DFT results

Calculations on ZrTiVSi6 (Cm) with N12 yield an average volume per atom of 14.2 Å3/atom.
Measurements on unstrained Bi2O2Se (I4/mmm) find a volume of 18.49 Å³/atom (diffraction). With AM05, we obtain for Bi2O2Se (I4/mmm, no. 139) (-0.5% axial strain in the [100] direction) an average volume per atom of 18.3 Å3/atom.
With PET-OMat-S (machine-learned potential), we obtain for Hg2Cd2S3Se (P3m1) an average volume per atom of 27.5 Å3/atom.
With SevenNet-0 (machine-learned potential), we obtain for CdMg3TeSSe2 (Amm2, no. 38) an average volume per atom of 28.2 Å3/atom.